DFT results

HISS gives the (110) surface of Pd4Cu5 [I4/mmm] (11.3 Å film) (remark: doubtful: it includes the strain energy of another functional's geometry) a surface energy of 1.36 J/m2. GGA-PBEsol gives a neutral Co vacancy (next to 5 Ag, 2 Co and 5 Cu) in Co3Ag2Cu3 [Cm] (24-atom cell, from the pure elements) a defect formation energy of 0.10 eV. r2SCAN+SOC predicts that a neutral Pt vacancy in WMoPt2 [P4/mmm] (32-atom cell) (remark: doubtful: the average over energy may be far from the value at the Fermi level itself, and can even change the other way) has a density of states within about 0.4 eV of the Fermi level of 0.684 states/eV per atom. HSE predicts that a Eu atom occupying a La lattice site (EuLa) (site 1 of 2) in α-La2W2O9 (substitution level 1/4) has a calculated gap between filled and empty levels of 2.326 eV, a net spin moment of the cell of 6 μB and a largest spin moment on one atom of 5.905 μB. GGA-PBEsol gives a substitutional Ge atom (GeCo) in hcp Co [P63/mmc] (with 6.25% germanium) a density of states within about 0.4 eV of the Fermi level of 1.010 states/eV per atom, a spin polarisation near the Fermi level of -43.44 %, a net spin moment of the cell of 22.11 μB and a largest spin moment on one atom of 1.607 μB. HSE predicts that the (110) surface plane of CaZn2Al2 [P4/nmm] (film 8.3 angstroms in thickness) has a calculated band gap of 0.00 eV. r2SCAN+rVV10 predicts that Ba2BiNbO6 [C2/m] has a calculated smallest direct gap of 2.364 eV. In experiments on Ba2BiNbO6 (double perovskite, R-3), the smallest direct gap is 3.24 eV (film, UV-vis transmission and reflection). r2SCAN+SOC gives Ag substituting for Cu in Mo6IrCu [Pm-3] (1 in 4) a density of states within about 0.4 eV of the Fermi level of 0.931 states/eV per atom.